| Crystal | Symmetry | System | Functional | Remark | Result | experimental value |
|---|---|---|---|---|---|---|
| Ca2AlVO6 | Fm-3m | - | N12 | - | volume 10 Å³/atom | - |
| Ni2Ge | P63/mmc | - | HISS | - | density of states within about 0.2 eV of the Fermi level 0.362 states/eV per atom | - |
| In5GaP6 | P3m1 | - | DFT (PBEsol) | - | bulk modulus 68 GPa | - |
| PbCdSe2 | R3m | - | B1WC | - | theoretical smallest direct gap 2.013 eV | - |
| beta-lead dioxide | P4_2/mnm | ε_[100] = +1.5%, uniaxial | r2SCAN meta-GGA | without LO-TO splitting | top optical phonon 636 cm-1 | unstrained PbO2 (P42/mnm): highest zone-centre phonon 653 cm⁻¹ (Raman) |
| SrCaAgP | F-43m | - | AM05 | - | shear modulus (Hill average) 26.38 GPa; Young's modulus (Hill average) 66.52 GPa; elastic constant C11 98.69 GPa; elastic constant C12 20.18 GPa; elastic constant C44 20.12 GPa; Poisson's ratio (Hill average) 0.261 | - |
| InGaBP3 | P3m1 | -1% biaxial strain in the (0001) plane | HSE06 hybrid DFT | - | strain normal to the (0001) plane 0.419 % | - |
| YVS4 | I41/a | - | PBEsol+U | - | mean electron mass 2.17 m_e | - |
| Sn7C | Cm | - | DFT-LDA | - | density of states within about 0.2 eV of the Fermi level 0.223 states/eV per atom | - |
| ordered Mg0.25Hg0.25Zn0.25Cd0.25Te | Cm | -3% biaxial strain parallel to (010), zero out-of-plane strain | r2SCAN meta-GGA | - | lowest optical phonon at the zone centre (negative if imaginary) 18.60 cm⁻¹ | - |
| Ag2ZnPbS4 | I-4 | - | ωB97X | - | theoretical band gap 5.4 eV | - |
| NiAs-type scandium monotelluride | - | ε_[1-100] = +2%, uniaxial | DFT (PBEsol) | - | density of states within about 0.2 eV of the Fermi level 0.804 states/eV per atom | - |
| Ti3InC | Cmmm | on the lattice of Ti3InN | r2SCAN meta-GGA | - | phonon-limited resistivity at 300 K 48 μΩ cm | - |
| Hf3TiIn | Imm2 | ε_[100] = +2%, uniaxial | N12 | - | density of states within about 0.2 eV of the Fermi level 1.374 states/eV per atom; energy relative to the unstrained cell 2.585 meV/atom; uniaxial stress, positive in tension 1.653 GPa | - |
| beta-divanadium nitride | P-31m | - | BLYP | - | density of states within about 0.2 eV of the Fermi level 0.566 states/eV per atom | - |
| NaAuPbSe2 | P2/c | - | r2SCAN meta-GGA | - | energy of formation -0.7 eV/atom | - |
| MgNiO2 | Pmmm | - | PBEsol+U | - | net moment 0.0 μB/atom | - |
| MgZr3N | Pmmm | - | MACE-MPA-0 (machine-learned potential) | - | shear modulus (Hill average) 28.28 GPa; Young's modulus (Hill average) 77.05 GPa; Poisson's ratio (Hill average) 0.362; longitudinal speed of sound in a polycrystal 4.917 km/s; transverse speed of sound in a polycrystal 2.283 km/s; elastic Debye temperature 286.4 K | - |
| CoPt3Al4 | R3 | at 3 GPa | r2SCAN meta-GGA | - | volume 14 Å³/atom | - |
| W3Cr | Fm-3m | - | OFR2 | doubtful | mean Fermi velocity 3.945 10⁵ m/s | - |
| Ti2TaMo3 | P3m1 | - | EAM (force field) | - | volume 17 Å³/atom | - |
| sphalerite zinc selenide | - | (110)-plane biaxial strain: -2% | DFT-LDA | - | volume 21 Å³/atom | unstrained ZnSe (F-43m): volume 22.76 Å³/atom (diffraction) |
| copper carbodiimide | P2_1/c | - | rVV10 | - | density 4.049 g/cm³; mean distance to the nearest neighbour 1.445 Å; lattice constant a 5.145 Å; lattice constant b 6.516 Å; lattice constant c 5.520 Å; β of the conventional cell 113.4 ° | - |
| Ba4PtP | P2/m | - | HSE06 hybrid DFT | - | lowest optical phonon at the zone centre (negative if imaginary) 46.76 cm⁻¹ | - |
| PbGe5 | P3m1 | - | HSE06 hybrid DFT | - | theoretical band gap 0.0 eV | - |
| xenon | P6_3/mmc | at 3 GPa | r2SCAN+SOC | - | theoretical band gap 6.7 eV | Xe (solid) at ambient pressure: band gap 9.28 eV (Wannier exciton series limit, exciton absorption spectra) |
| ZnSiO3 | Amm2 | - | r2SCAN meta-GGA | - | energy of formation -2.4 eV/atom | ZnSiO3 (phase not stated): formation enthalpy -1260 kJ/mol (298 K) |
| ordered CuGaSe1.5S0.5 | C2 | at 1 GPa | HSE06 hybrid DFT | - | theoretical band gap 1.6 eV | CuGaSe1.5S0.5 (alloy, I-42d) at ambient pressure: optical gap 1.67 eV (absorption) |
| beryllium sulfide | Fm-3m | - | HSE06 hybrid DFT | - | theoretical smallest direct gap 5.224 eV | - |
| Hf2Sn | I4/mmm | - | DFT-LDA | - | volume 21 Å³/atom | - |
| BaIrPdO6 | P312 | - | r2SCAN+SOC | - | largest spin moment on one atom 1.278 μB; largest orbital moment on one atom, in size 0.070 μB | - |
| Ta3W4Ti | Pmm2 | - | EAM (force field) | - | bulk modulus 205 GPa | - |